Computed values

| Compound | Space group | System | Method | Remark | Result | lab value |
|---|---|---|---|---|---|---|
| WPd₂Pt₆ | Immm | - | r2SCAN | - | E_form -0.20 eV per atom | - |
| post-perovskite NaCoF₃ | - | - | r2SCAN | - | volume 11.3 A^3/atom | NaCoF3 (Pnma): volume 11.83 Å³/atom (293 K, diffraction) |
| CdSiPAs | Cc | - | PBEsol+D3 | - | calculated energy gap 1.21 eV | - |
| ordered Si₀.₅Ge₀.₂₅Sn₀.₂₅ | P3̄m1 | neutral antisite silicon on the tin sublattice (SiSn), relative to the pure elements, supercell of 32 atoms | LDA | doubtful: it includes the strain energy of another functional's geometry | formation energy E_f 0.09 eV | - |
| CdSnPSb | I2₁2₁2₁ | substitutional iron on the tin site (FeSn), substitution level 1/8 | rMS-RPBEl | - | net spin magnetisation per cell 4.074 μB; largest local spin magnetic moment μ_spin 3.259 μB | - |
| Ag2Cu3Al8 | Cmmm | Zn substituting for Ag, 1 in 4 | HSE06 | - | average DOS within approximately ±0.4 eV of the Fermi level 0.234 states/eV per atom | - |
| CrB | Cmcm | (100) face, 4.3 Å thick | PBEsol | - | average nearest-neighbour interatomic distance 1.918 Å; film thickness measured between the outermost atomic centers 2.821 Å; min. internuclear distance 1.731 Å | - |
| Rb₂KRhF₆ | Fm3̄m | (110) face, 12.6 Å thick | HISS | - | calculated energy gap 5.60 eV | - |
| PdSeO3 | C2/m | sheet, 2 layers | HISS | - | ionization potential (IP) 6.92 eV | - |
| Cu | - | molybdenum substitutional (MoCu), substitution level 1/27 | PBEsol | - | average DOS within approximately ±0.4 eV of the Fermi level 0.497 states/eV per atom; spin polarization near the Fermi level 0.02 %; largest local spin magnetic moment μ_spin 0.470 μB | - |
| Ge₁₁Si | C2 | substitutional tin on the silicon site (SnSi), substitution level 1/4 | HSE06 | - | ΔE_sub 0.21 eV | - |
| ScVCr₂O₆ | R3 | substitutional magnesium on the chromium site (Mg_Cr) (site 1 of 2), substitution level 1/8 | r²SCAN+rVV10 | - | net spin magnetisation per cell 14 μB; largest local spin magnetic moment μ_spin 2.528 μB | - |
| ordered Cd₀.₈Zn₀.₂Te | I4̄ | - | HSE06 | - | calculated minimum direct band gap 1.603 eV | Cd0.8Zn0.2Te (alloy, F-43m): band gap 1.57 eV (300 K, optical transmission cut-on) |
| Cd₃Zn₂S₂Se₃ | R3m | (112̄0) face, 6.1 Å thick | r2SCAN | - | CBM depth below vacuum 3.85 eV | - |
| TaTiNb₅Pd | Immm | - | PET-MAD-S 1.6 (machine-learned potential) | - | Ta₂Nb₅Pd–Ti₂Nb₅Pd mixing energy (I4/mmm endmembers as reference) -0.968 meV atom⁻¹ | - |
| LaAuO₃ | P2₁/m | (100) face, 15.3 Å thick | HSE06 | - | calculated minimum direct band gap 3.349 eV | - |